Compound	Space group	System	Functional	Remark	Result	experiment
silicon dioxide	-	(010) thin film, with a thickness of about 9 Å	LDA	-	electron affinity χ 5.35 eV	-
Ge2PBr	Pmn2_1	2D sheet, 1-layer slab	LDA	-	electron affinity χ 4.59 eV	-
hafnium diselenide	P2_1/c	(001)-oriented surface, 6.5 Å thin film	MACE-MPA-0 (machine-learned potential)	-	surface energy σ 0.18 J m-2	-
Hf3ZrN4	R-3m	(11-20) surface, 6.4 Å film	LDA	-	average DOS within approximately ±0.2 eV of the Fermi level 0.462 states/eV per atom	-
BZO	I4/mcm	-	SevenNet-l3i5+D3(BJ) (machine-learned potential)	-	E_form -3.32 eV per atom	BaZrO3 (Pm-3m): formation enthalpy = -423.2 kcal/mol (298 K)
W2MoS6	-	neutral W-on-S antisite (next to 3 W) in a sheet, 27-atom cell	LDA	doubtful	valence band maximum below the vacuum level 4.81 eV	-
SrSe2	I4/mcm	neutral Se monovacancy, supercell size: 24 atoms	LDA	-	computed largest energy gap near the Fermi level 0.427 eV; computed E_LUMO − E_HOMO 0.427 eV	-
RbGeBrI2	Cm	-	rSCAN	-	computed band gap 0.45 eV	-
AlInGa2S6	R3	neutral S monovacancy (site 2 of 2), pure-element reservoirs, 30-atom supercell	PBEsol+D3(BJ)	doubtful: it includes the strain energy of another functional's geometry	E_form 2.91 eV	-
epsilon-dititanium nitride	-	(001)-oriented surface, 4.5 Å thin film	revPBE	-	work function Φ 2.74 eV	-
SiGe	R-3m	-	CHGNet 0.3.0 (machine-learned potential)	-	volume 22.0 Å³ per atom	-
CdI2-type tin(IV) selenide	-	-	PBE+D3(BJ)	-	computed band gap 0.34 eV	band gap = 1.0 eV (1T layered hexagonal (trigonal), optical absorption)